formula & space group & expt. & theory & remark & volume [Å³/atom] \\
\hline
V6C5 & P3112 & volume = 9.79 Å³/atom (diffraction) & rev-vdW-DF2 & - & 10 \\
Sc$_{5}$Si$_{3}$ & P6$_{3}$/mcm & - & rev-vdW-DF2 & - & 19 \\
TaB & Cmcm & volume = 11.21 Å³/atom (diffraction) & rev-vdW-DF2 & - & 11 \\
C14 ZrAl$_{2}$ & - & - & rev-vdW-DF2 & - & 18 \\
TaCl5 & C2/m & volume = 26.38 Å³/atom (193 K, diffraction) & rev-vdW-DF2 & has imaginary modes & 27 \\
RhO2 & P42/mnm & - & rev-vdW-DF2 & open d shells are described poorly without a U & 10 \\
tetragonal rutile VO$_{2}$ & - & volume = 9.77 Å³/atom (diffraction) & rev-vdW-DF2 & has imaginary modes; open d shells are described poorly without a U & 10 \\
VF2 & P42/mnm & volume = 12.44 Å³/atom (diffraction) & rev-vdW-DF2 & has imaginary modes; open d shells are described poorly without a U & 12 \\
Ir$_{3}$Si & I4/mcm & - & rev-vdW-DF2 & - & 14 \\
Zr$_{3}$O & R-3c & volume = 17.83 Å³/atom (diffraction) & rev-vdW-DF2 & - & 18 \\
epsilon-TiO & - & TiO (Fm-3m): volume = 9.89 Å³/atom (diffraction) & rev-vdW-DF2 & - & 10 \\
Ir4Si5 & P21/m & - & rev-vdW-DF2 & - & 15 \\
NbF$_{5}$ & C2/m & volume = 14.72 Å³/atom (diffraction) & rev-vdW-DF2 & has imaginary modes & 15 \\
alpha-WCl$_{6}$ & - & volume = 25.50 Å³/atom (diffraction) & rev-vdW-DF2 & has imaginary modes & 26 \\
Ru$_{4}$Si$_{3}$ & Pnma & - & rev-vdW-DF2 & - & 13 \\
HfB$_{12}$ & Fm-3m & - & rev-vdW-DF2 & - & 8 \\